Computed values

| Crystal | Symmetry | Case | Functional | Remark | Result | observed |
|---|---|---|---|---|---|---|
| Ga2AlAsSb2 | Imm2 | - | WC | - | lowest optical phonon at the zone centre (negative if imaginary) 56.02 cm⁻¹ | - |
| BeCdSi2As4 | I-4 | -2.25% uniaxial strain along [001], other dimensions held | HSE06 | - | lowest optical phonon at the zone centre (negative if imaginary) 77.08 cm⁻¹ | - |
| V2SiO5 | I41/amd | - | PBEsol | without LO-TO splitting | highest zone-center phonon 965 cm-1 | - |
| Ga3BP3Sb | No. 38 | - | r2SCAN | - | hole mass (harmonic mean over directions) 0.214 m_e | - |
| AgPd2Lu | No. 123 | on the lattice of ScPd2Ag | HISS | without LO-TO splitting | highest zone-center phonon 201 cm-1 | - |
| Ni2Pd | No. 69 | - | PBEsol | - | density of states within about 0.4 eV of the Fermi level 1.481 states/eV per atom; spin polarisation near the Fermi level -60.02 %; highest zone-centre vibration of the computed cell 285.0 cm⁻¹; largest spin moment on one atom 0.720 μB | - |
| Au2Nb3 | No. 139 | +1.2% biaxial strain in the (001) plane | r2SCAN | - | computed band gap 0.00 eV | - |
| Zn3Al | Pm-3m | - | r2SCAN | - | resistivity at 300 K 4.5 μΩ cm | - |
| CdCu2GeS2Se2 | No. 42 | - | r2SCAN | - | electron effective mass 0.10 m_e | - |
| CuNaC2 | No. 123 | - | PET-MAD-S 1.6 (machine-learned potential) | - | volume 17.0 Å³/atom | - |
| Ni4Mn3Co | No. 123 | +0.8% uniaxial strain along [110] | MEAM (force field) | not the ground state | volume 11.5 Å³/atom | - |
| InAgSe2 | No. 166 | - | PET-OMAD-S (machine-learned potential) | - | volume 21.7 Å³/atom | InAgSe2 (I-42d): volume 27.00 Å³/atom (diffraction) |